HSE06 predicts that monoclinic Tl3Sb2O4F [No. 8] has a calculated band-gap energy of 1.96 eV.
HSE06 gives rhombohedral calcium mercury fluoride (CaHg4F10) [No. 166] a calculated band-gap energy of 3.24 eV.
r2SCAN+U gives orthorhombic cesium iron palladium fluoride (CsFePdF6) [No. 47] a calculated band-gap energy of 1.50 eV.
r²SCAN gives rhombohedral ordered W0.5Mo0.5O3 [No. 160] a calculated band-gap energy of 2.35 eV.
r²SCAN gives Cu2PtS6 [Pnnm] a calculated band-gap energy of 0.00 eV.
r²SCAN predicts that tetragonal intermetallic NdCu2Ga6 [No. 123] (remark: 4f levels left out) has a calculated band-gap energy of 0.00 eV.
HSE06 gives orthorhombic Si2N3H (silicon nitride imide) [No. 36] a calculated band-gap energy of 6.56 eV.
Experimentally, ZnSc2S4 (Fd-3m) has a band gap of 2.07 eV (powder, diffuse reflectance). r2SCAN+rVV10 gives ZnSc2S4 thiospinel a calculated band-gap energy of 0.89 eV.